Simulation summary

GdScO3 [Pnma]
functional: HSE06 hybrid DFT
theoretical minimum direct band gap: 6.19 eV
theoretical Eg^SOC: 6.16 eV

AgZnGaS3 [Cm]
functional: HSE06 hybrid DFT
theoretical minimum direct band gap: 1.98 eV

Mg3HgAs16 [C2]
functional: HSE06 hybrid DFT
theoretical minimum direct band gap: 0.82 eV

BaBi2O6 [P-31m]
functional: HSE06 hybrid DFT
theoretical minimum direct band gap: 2.85 eV
theoretical Eg^SOC: 2.84 eV
experiment: optical gap = 2.6 eV (diffuse reflectance)

NaVO3 [Cc]
functional: r2SCAN meta-GGA
theoretical minimum direct band gap: 2.49 eV
experiment: NaVO3 (C2/c): band gap = 3.1 eV (powder, 295 K, diffuse reflectance)

Cs2CdGeTe4 [C2]
functional: HSE06 hybrid DFT
theoretical minimum direct band gap: 1.77 eV
theoretical Eg^SOC: 1.36 eV

Si3BAs5 [C2/m]
functional: HSE06 hybrid DFT
theoretical minimum direct band gap: 1.03 eV

CsRbHfWB2O9 [P21]
functional: HSE06 hybrid DFT
theoretical minimum direct band gap: 5.78 eV

MgBe4S5 [P21]
functional: HSE06 hybrid DFT
theoretical minimum direct band gap: 5.03 eV

LiSrAgSiS4 [I-4]
functional: HSE06+D3
theoretical minimum direct band gap: 2.88 eV
density: 3.73 g/cm3
energy above the convex hull of competing phases: -3 meV/atom

InS [Pnnm]
functional: HSE06 hybrid DFT
theoretical minimum direct band gap: 2.55 eV
theoretical Eg^SOC: 2.20 eV
experiment: smallest direct gap = 2.58 eV (orthorhombic, single crystal, 10 K, optical absorption), band gap = 2.11 eV (orthorhombic, single crystal, 10 K, optical absorption)

Pb2TiGeO6 [P4mm]
functional: HSE06 hybrid DFT
theoretical minimum direct band gap: 2.95 eV
density: 7.88 g/cm3
energy above the convex hull of competing phases: 99 meV/atom

Be2ZnAs2 [P-421m]
functional: r2SCANh
theoretical minimum direct band gap: 1.40 eV
density: 4.93 g/cm3
energy above the convex hull of competing phases: 5 meV/atom

Na6(XeO6)(O2) [R-3]
functional: HSE06 hybrid DFT
theoretical minimum direct band gap: 0.95 eV

LiBeSb [R3m]
functional: HSE06 hybrid DFT
theoretical minimum direct band gap: 2.00 eV
theoretical Eg^SOC: 1.28 eV

sulvanite-type Cu3TaTe4
functional: HSE06 hybrid DFT
theoretical minimum direct band gap: 2.25 eV

Be2NOF5 [P212121]
functional: HSE06 hybrid DFT
theoretical minimum direct band gap: 5.64 eV

Hf2Ta2O9 [C2/c]
functional: HSE06 hybrid DFT
theoretical minimum direct band gap: 5.01 eV
theoretical Eg^SOC: 4.88 eV

delafossite CuRhO2 [R-3m]
functional: HSE06 hybrid DFT
theoretical minimum direct band gap: 3.04 eV
density: 7.07 g/cm3
energy above the convex hull of competing phases: -79 meV/atom

Zn4SeS3 [I-42m]
functional: r2SCAN meta-GGA
theoretical minimum direct band gap: 2.45 eV

SiO2 [P21]
functional: HSE06 hybrid DFT
theoretical minimum direct band gap: 7.54 eV
experiment: SiO2 (P42/mnm): optical gap = 8.75 eV (single crystal, 290 K, optical absorption threshold)

VF2 [P42/mnm]
functional: HSE06 hybrid DFT
theoretical minimum direct band gap: 3.64 eV

LiAsSe2 [Pm]
functional: r2SCAN+rVV10
theoretical minimum direct band gap: 0.51 eV
experiment: LiAsSe2 (Cc): band gap = 1.11 eV (powder)

Zn3MoO4 [P42/mmc]
functional: r2SCAN+U
theoretical minimum direct band gap: 1.44 eV